{"formula": "SrCu4Sn2", "sg": "#140", "xc": "HSE06 hybrid DFT", "calculated energy gap [eV]": 0.0}
{"formula": "CsNaTe(1 0 0)", "sg": "#129", "case": "film thickness 10.5 Å", "xc": "MVS", "calculated energy gap [eV]": 3.0}
{"formula": "Ni2AuCu", "sg": "P4mm", "case": "(110) surface, 5.7 Å film", "xc": "DFT (PBEsol)", "calculated energy gap [eV]": 0.0}
{"formula": "MgSc2Au4In(11-20)", "sg": "#166", "case": "film thickness 7.0 Å", "xc": "HSE06 hybrid DFT", "calculated energy gap [eV]": 0.0}
{"formula": "K2CuO2", "case": "thin (110)-oriented layer, slab thickness of about 11 Å, indexed in the ordered cell, Cu atoms nearest the surface replaced with Hg", "xc": "PBEsol+DMFT", "calculated energy gap [eV]": 1.6}
{"formula": "TiNiAl2(0 0 1)", "sg": "#63", "case": "film thickness 15.6 Å", "xc": "r2SCAN meta-GGA", "calculated energy gap [eV]": 0.0}
{"formula": "CsRbAuP(0 1 0)", "sg": "#40", "case": "film thickness 19.0 Å", "xc": "r2SCAN+D4", "remark": "doubtful: the gap is so narrow that the bands may be crossed or inverted", "calculated energy gap [eV]": 0.0}
{"formula": "Ce2Ru2Al(0 1 0)", "sg": "#64", "case": "film thickness 9.9 Å", "xc": "DFT (PBEsol)", "calculated energy gap [eV]": 0.0}
{"formula": "ScMo5", "sg": "#65", "xc": "HISS", "calculated energy gap [eV]": 0.0}
{"formula": "B2CS", "sg": "I-42d", "xc": "GW (G0W0@PBEsol)", "calculated energy gap [eV]": 2.0}
{"formula": "Zr3RhCo2Ga3", "sg": "#189", "xc": "r2SCAN meta-GGA", "calculated energy gap [eV]": 0.0}
{"formula": "HgGaTeI", "sg": "#156", "case": "freestanding sheet, layer number N = 1", "xc": "mBEEF", "calculated energy gap [eV]": 1.9}
{"formula": "La2PdAgGe2", "sg": "P-6m2", "case": "(11-20) surface, 8.8 Å film", "xc": "HSE06 hybrid DFT", "calculated energy gap [eV]": 0.0}
{"formula": "monoclinic wolframite ScNbO4(1 1 0)", "case": "film thickness 7.3 Å", "xc": "HSE12s", "calculated energy gap [eV]": 4.8, "expt.": "bulk ScNbO4 (monoclinic wolframite-type, P2/c): band gap = 4.8 eV (powder, UV-vis diffuse reflectance)"}
{"formula": "Pd5Ag2Au2Sn3", "sg": "#44", "xc": "DFT (PBEsol)", "calculated energy gap [eV]": 0.0}
{"formula": "Rh3Pt", "sg": "#123", "xc": "r2SCAN+rVV10", "calculated energy gap [eV]": 0.0}